According to rVV10, Sn2GeCl8 (P21/c, #14) has a formation energy from the elements of -1.06 eV/atom. According to vdW-DF3-opt1, TaMo3Se6Te2 (Cm) (remark: doubtful: it includes the strain energy of another functional's geometry) has a formation energy from the elements of -0.59 eV/atom. At the r²SCAN+D3(BJ)-ATM level, MoPt5Cu4 (P4/mmm) shows a formation energy from the elements of -0.20 eV/atom. At the AM05 level, Zr2ZnC (Cmcm, #63) (remark: doubtful: it includes the strain energy of another functional's geometry) shows a formation energy from the elements of -0.64 eV/atom. According to PET-OMat-S (machine-learned potential), CoMnS3 (P21/m, #11) has a formation energy from the elements of -0.51 eV/atom. At the DFT-PBEsol level, ScCoH3 (Cmcm) shows a formation energy from the elements of -0.56 eV/atom. At the DFT-PBEsol level, MnGaB (Cmmm, #65) shows a formation energy from the elements of -0.37 eV/atom. At the r²SCAN+rVV10 level, Ge3SeS2 (Ima2, #46) shows a formation energy from the elements of -0.20 eV/atom. At the DFT-HSE06 level, Mg4SiGeO8 (P3m1, #156) shows a formation energy from the elements of -2.61 eV/atom. Experimentally, YTaO4 (P2/c) has a formation enthalpy of -2067 kJ/mol (M' monoclinic, powder, 298 K, oxide melt solution calorimetry with literature oxide enthalpies). According to SevenNet-0 (machine-learned potential), M'-type YTaO4 has a formation energy from the elements of -3.30 eV/atom. Experimentally, CsH (NaCl type, Fm-3m) has a formation enthalpy of -11.92 kcal/mol. At the DFT-r2SCAN level, CsCl-type CsH shows a formation energy from the elements of -0.25 eV/atom. At the r²SCAN+SOC level, SrCa3MgIn3 (R3m) (remark: doubtful: it includes the strain energy of another functional's geometry) shows a formation energy from the elements of -0.46 eV/atom. According to r²SCAN-L, Cu2ZrS3 (C2/m, #12) (remark: doubtful: it includes the strain energy of another functional's geometry) has a formation energy from the elements of -1.00 eV/atom. At the rVV10 level, a sheet of Sn4GeS5Se5 (Cm) (1 layer) shows a formation energy from the elements of -0.24 eV/atom. At the DFT-PBEsol level, Cs3RbPd2H4 (Amm2, #38) shows a formation energy from the elements of -0.24 eV/atom. According to HSE06+D3(BJ), In6TeS2Se3 (P3m1, #156) (remark: doubtful: it includes the strain energy of another functional's geometry) has a formation energy from the elements of -0.57 eV/atom.